| formula | symmetry | theory | remark | volume [Å³/atom] | measured |
|---|---|---|---|---|---|
| Pd2In3 | P-3m1 | BLYP | - | 22.5 | - |
| CsGdCdSe3 | Cmcm | PBE0 | - | 32.9 | volume 31.48 Å³/atom (153 K, diffraction) |
| Ca2Ge | No. 62 | BEEF-vdW | - | 28.5 | Ca2Ge (P63mc): volume 31.39 Å³/atom (diffraction) |
| KB3O5 | No. 14 | optB88-vdW | - | 12.0 | - |
| orthorhombic BaI2 | - | r²SCAN0 | - | 42.9 | volume 42.18 Å³/atom (diffraction) |
| MnPSe3 | R-3 | RPBE | it relaxed far from the starting structure | 31.7 | - |
| monoclinic TiBa2O4 | - | r²SCAN+rVV10 | - | 17.5 | volume 17.65 Å³/atom (diffraction) |
| tetragonal KO2 | No. 139 | r²SCAN+D3 | - | 16.4 | volume 18.16 Å³/atom (diffraction) |